First-principles data

Mg4LaCo [P-62m]; DFT (PBE); V/N: 22.5 Å^3/atom
zinc-blende gallium arsenide, -1% biaxial strain in the (110) plane; Tersoff (force field); V/N: 22.3 Å^3/atom [observed: unstrained GaAs (F-43m): volume 22.59 Å³/atom (diffraction)]
Mg5Au [R32]; PW91; V/N: 20.4 Å^3/atom
PbTiO2S [P4/mmm]; DFT (r2SCAN); V/N: 15.4 Å^3/atom
InSbTe3 [Immm], at 4 GPa; DFT (PBE); V/N: 29.6 Å^3/atom
TaVMoO8 [Cm]; DFT (PBEsol); V/N: 13.2 Å^3/atom
δ-titanium hydride, +1.2% uniaxial strain along [111]; SCAN; V/N: 7.0 Å^3/atom [observed: unstrained TiH2 (Fm-3m): volume 7.25 Å³/atom (diffraction)]
ordered Sn1.5Ge0.5C [P3m1]; DFT (LDA); V/N: 18.7 Å^3/atom
BiCoS3 [P4mm], -2% uniaxial strain along [001]; DFT (PBEsol); V/N: 19.4 Å^3/atom
ordered W0.75Mo0.25Se2 [Imm2], -1% biaxial strain in the (010) plane; PBE+D3(BJ); V/N: 19.5 Å^3/atom
nickeline (nickel arsenide) [P6_3/mmc], at 2.5 GPa; DFT (PBEsol); V/N: 13.8 Å^3/atom [observed: NiAs (P63/mmc) at ambient pressure: volume 14.07 Å³/atom (diffraction)]
LaZn [Pm-3m]; DFT (PBEsol); V/N: 25.1 Å^3/atom [observed: volume 26.37 Å³/atom (diffraction)]
Ba2YTaF12 [C222], +1% uniaxial strain along [010]; PET-OMat-S (machine-learned potential); V/N: 16.1 Å^3/atom
Co4Cu3Al7 [P3m1], +0.8% uniaxial strain along [11-20]; EAM (force field) (remark: doubtful: it relaxed to a cell whose proportions differ from the given one's by over 8%); V/N: 14.0 Å^3/atom
BiCl3 [C2/m]; PET-OMat-S+D3(BJ) (machine-learned potential); V/N: 31.3 Å^3/atom [observed: BiCl3 (Pna21): volume 27.58 Å³/atom (diffraction)]
AgS [C2/c], -1.6% biaxial strain in the (001) plane; DFT (LDA); V/N: 17.9 Å^3/atom
SiO2 [Pccn]; optB88-vdW; V/N: 13.8 Å^3/atom [observed: SiO2 (P3221): volume 12.55 Å³/atom (diffraction)]
TmMo2Ni10 [Immm]; DFT (PBE); V/N: 12.6 Å^3/atom
ordered Hf0.5Ti0.5S2 [P2_1/m]; PBEsol+U+D3(BJ)-ATM; V/N: 17.8 Å^3/atom
SnMoS4 [P-6m2], +1.5% uniaxial strain along [0001]; PBE+D3(BJ); V/N: 19.7 Å^3/atom
BST50 (BaSrTi2O6) [P4/mmm], -1.5% biaxial strain in the (001) plane; rigid-ion Morse (force field); V/N: 12.3 Å^3/atom
W2Mo2GeSi7 [P4mm], -1.2% biaxial strain in the (001) plane; DFT (r2SCAN); V/N: 13.3 Å^3/atom
CdHg5Se6 [C2]; PET-OMat-S (machine-learned potential); V/N: 28.6 Å^3/atom
Ga3AlN4 [Amm2], -1% uniaxial strain along [010]; MACE-MPA-0 (machine-learned potential); V/N: 11.4 Å^3/atom
ordered Hf0.5Ti0.5N [P4/mmm], at 5 GPa; PET-OMAD-S (machine-learned potential); V/N: 10.3 Å^3/atom
MgAl2ZrO6 [R32], at 4.5 GPa; rigid-ion Morse (force field); V/N: 9.3 Å^3/atom
NbMoN2 [Imm2]; DFT (r2SCAN); V/N: 10.5 Å^3/atom
ordered Mg0.25Zn0.75O [P3m1]; DFT (PBEsol); V/N: 11.9 Å^3/atom
GdPtGe2 [Immm]; PBE+U; V/N: 20.0 Å^3/atom
VN [P63/mmc], started as NiAs type; DFT (PBE); V/N: 8.7 Å^3/atom [observed: VN (Fm-3m): volume 8.82 Å³/atom (293 K, diffraction)]
1T-SnSe2 [P-3m1]; r2SCAN+rVV10; V/N: 26.4 Å^3/atom [observed: volume 25.74 Å³/atom (diffraction)]
Mn3Ge [P6_3/mmc]; PET-OMat-S (machine-learned potential); V/N: 11.6 Å^3/atom